Simulation summary

Calculations on I substituting for Se in WMo3Se2Te6 (P-6m2) (1 in 6) with PET-OMat-S (machine-learned potential) (remark: doubtful: it includes the strain energy of another functional's geometry) yield a substitution energy of 1.00 eV.
With r²SCAN+D3(BJ), we obtain for In4Al2Se3S3 (Cm) (remark: doubtful) a mean electron mass of 0.37 m_e.
Calculations on the (110) surface of anatase TiO2 (I41/amd) (4.0 Å film) with GGA-PBEsol yield an ionization energy of 6.02 eV. When TiO2 (anatase, I41/amd) is measured, the ionisation energy is 7.3 eV (valence band maximum relative to vacuum).
Calculations on rhombohedral Ga₂NAs (R3m, no. 160) with GGA-PBE yield a density of states within about 0.4 eV of the Fermi level of 0.148 states/eV per atom.
Calculations on S replacing As in rhombohedral Al₄P₃As (R3m, no. 160) (1 in every 4 substituted) with GGA-PBEsol yield a substitution energy of -0.23 eV.
With GGA-PBEsol, we obtain for the orthorhombic BaAg₂TiSe₄ (001) surface (I222, no. 23) (8.4 Å thin film) an ionization energy of 5.46 eV.
Calculations on the neutral Cu self-interstitial in tetragonal Cu₂TlTe₂ (I4/mmm, no. 139) (25-atom supercell, elemental reference states) with GGA-PBEsol yield a defect formation energy of 0.35 eV.
With r²SCAN, we obtain for a neutral P vacancy in NbPS (Immm) (30-atom cell, from the pure elements) (remark: doubtful: it includes the strain energy of another functional's geometry) a defect formation energy of 1.18 eV.
Calculations on Sn replacing Al (site 3 of 5) in trigonal WMoAl₁₀ (P312, no. 149) (1 in every 30 substituted) with GGA-PBEsol yield a density of states within about 0.4 eV of the Fermi level of 0.205 states/eV per atom.
Calculations on Ti substituting for V in YVO4 (I41/amd) (1 in 6) with LDA (remark: doubtful: it includes the strain energy of another functional's geometry) yield a substitution energy of 1.42 eV.
With GGA-PBEsol, we obtain for Ga replacing Pb in cubic rubidium hexachloroplumbate (Rb₂PbCl₆) (Fm3̄m, no. 225) (1 in every 4 substituted) (remark: doubtful: the cell's symmetry or starting geometry may have kept it from a lower structure) a calculated gap between filled and empty levels of 0.000 eV.
Calculations on monoclinic bismuth(III) sulfide (Bi₂S₃) (C2/m, no. 12) with vdW-DF-C09 yield a calculated band gap of 0.38 eV. In experiments on Bi2S3 (phase not stated), the band gap is 1.3 eV (direct, approximate).
With r²SCAN, we obtain for the tetragonal CuAl (110) surface (P4/mmm, no. 123) (10.3 Å thin film) (remark: doubtful: it includes the strain energy of another functional's geometry) a surface energy of 1.31 J/m2.
Calculations on an ultrathin sheet of trigonal chromium(III) chloride (CrCl₃) (P3₂12, no. 153) (1-layer slab) with LDA yield a largest spin moment on one atom of 2.935 μB.
With PET-OMAD-S (machine-learned potential), we obtain for the tetragonal Al₃PAs₂ (100) surface (I4̄m2, no. 119) (10.0 Å thin film) a surface energy of 0.85 J/m2.
With GGA-PBEsol, we obtain for hexagonal NbMoB₄ (P6/mmm, no. 191) a density of states within about 0.4 eV of the Fermi level of 0.384 states/eV per atom.
Calculations on AlB2-type vanadium diboride (P6/mmm, no. 191) with GGA-PBEsol yield a density of states within about 0.4 eV of the Fermi level of 0.377 states/eV per atom.
With PBE+D3(BJ), we obtain for a sheet of In2Sb2Se3Te3 (Cm) (2 layers) a work function of 5.16 eV.
With LDA, we obtain for rhombohedral NaLiTaNbO₆ (R3, no. 146) a lattice constant a of 5.269 Å, a lattice constant c of 13.65 Å, a density of 6.069 g/cm³, a mean distance to the nearest neighbour of 1.958 Å, a mean distance from Nb to its 6 nearest neighbours of 1.977 Å and a mean distance from Ta to its 6 nearest neighbours of 1.976 Å.
With r²SCAN, we obtain for a (001)-cut slab of yttrium nitride (YN) (thickness t ≈ 7 Å) a calculated band gap of 0.71 eV.
Calculations on the orthorhombic Ta₂TiC₃ (001) surface (Immm, no. 71) (4.7 Å thin film) with r²SCAN yield a work function of 4.13 eV.
With LDA, we obtain for beta-ruthenium tetraphosphide a lattice constant a of 4.674 Å, a lattice constant b of 7.093 Å, a lattice constant c of 7.470 Å, a density of 4.951 g/cm³, a mean distance to the nearest neighbour of 2.200 Å and a shortest distance between two atoms of 2.152 Å. Experimentally, it has a = 4.713 Å (diffraction, on the paper's own axes) and a density of 4.84 g/cm³ (h (triclinic), 298 K, X-ray density).
Calculations on the (110) surface of zinc-blende SiGe (F-43m) (11.8 Å film, hydrogen-capped) with r²SCAN yield an electron affinity of 3.37 eV.
With LDA, we obtain for an ultrathin sheet of α-germanium selenide (Pnma, no. 62) (layer count 3) a cleavage energy of 0.46 J/m2.
With r²SCAN+rVV10, we obtain for In replacing La in monoclinic LaLuF₆ (P2/m, no. 10) (1 in every 4 substituted) (remark: doubtful: it includes the strain energy of another functional's geometry) a substitution energy of 6.12 eV.
Calculations on the hexagonal Co₂AsI (112̄0) surface (P6̄m2, no. 187) (10.8 Å thin film) with BLYP yield a work function of 4.05 eV.
Calculations on Ga replacing Al (6-fold site) in δ-Pd₂Al₃ (1 in every 18 substituted) with r²SCAN yield a density of states within about 0.4 eV of the Fermi level of 0.223 states/eV per atom.
Calculations on N replacing O in hexagonal HCdOCl (P6₃mc, no. 186) (1 in every 8 substituted) with GGA-PBEsol yield a calculated widest gap near the Fermi level of 1.833 eV and a calculated gap between filled and empty levels of 0.000 eV.
With PBE+rVV10L, we obtain for a (0001)-cut slab of silver (Ag) (thickness ≈ 14 Å, Ti substituted for the outermost Ag) a net moment of 0.31 μB/atom.
Calculations on HfZrGe2S2 (P4mm) with GGA-PBE (remark: doubtful) yield a density of states within about 0.4 eV of the Fermi level of 0.200 states/eV per atom.
With r²SCAN, we obtain for a (001) film of In (about 13 Å thick, with W for the outermost In) a work function of 4.47 eV.
Calculations on a neutral F interstitial in rutile-type silica (cell size N_atoms = 24) with GGA-PBE yield a largest shift of a host atom of 0.730 Å.